27H-silicon carbide (P3m1, no. 156), biaxial ε∥ = -0.5%, (0001) plane by GGA-PBEsol -> volume per atom 10.2 Å³/atom; vs experimental value: unstrained SiC (R3m): volume = 10.35 Å³/atom (diffraction)
TlNiAlF6 (P312, no. 149), biaxial ε∥ = +1.2%, (0001) plane by r²SCAN -> volume per atom 15.4 Å³/atom